Simulation summary

ZrSSe (P3m1), sheet, 1 layer
functional: HSE06@PBE
calculated band gap: 1.67 eV
experiment: bulk ZrSSe (alloy, P-3m1): band gap = 1.32 eV (optical absorption)

tin carbide (SnC) (#186), neutral native carbon interstitial (C_i), 36-atom simulation cell
functional: DFT (PBEsol)
remark: doubtful: the moment doesn't fit the electron count, so bands are partly filled on this k-mesh
net spin moment of the cell: 1.815 μB
largest spin moment on one atom: 0.184 μB

ordered W0.5Mo0.5Te2 (#8)
functional: PBE+D3(BJ)
lattice constant a: 13.87 Å
lattice constant b: 3.509 Å
lattice constant c: 6.079 Å
density: 8.966 g/cm³
mean distance to the nearest neighbour: 2.718 Å
β of the conventional cell: 98.41 °

L10 FeNi
functional: DFT (PBEsol)
lattice constant a: 2.468 Å
lattice constant c: 3.533 Å
density: 8.836 g/cm³
mean distance to the nearest neighbour: 2.468 Å
shortest distance between two atoms: 2.468 Å
experiment: a = 2.533, c = 3.582 Å (diffraction); FeNi (tetrataenite, P4/mmm): density = 8.275 g/cm³ (calculated from cell)

Mn3CdSe4 (#156), bismuth on the selenium site (Bi_Se) (site 4 of 4), 25% Bi doping, +2.4% biaxial strain in the (0001) plane
functional: DFT-LDA
net spin moment of the cell: 14 μB
largest spin moment on one atom: 4.219 μB

AlGa2Sb3(100) (#44), slab thickness = 6.6 Å
functional: DFT-LDA
remark: doubtful: it includes the strain energy of another functional's geometry
surface energy: 0.70 J/m2

ZrSi2N4 (#6), neutral nitrogen monovacancy (V_N) (site 8 of 8), 28-atom supercell, referenced to the pure elements
functional: r2SCAN meta-GGA
remark: doubtful: it includes the strain energy of another functional's geometry
defect formation energy: 3.77 eV

Cd3F2Br3Cl (#42)
functional: DFT (PBE)
density: 3.930 g/cm³
mean distance to the nearest neighbour: 2.419 Å
lattice constant a: 8.576 Å
lattice constant b: 11.12 Å
lattice constant c: 11.52 Å
mean distance from Br to its 3 nearest neighbours: 2.807 Å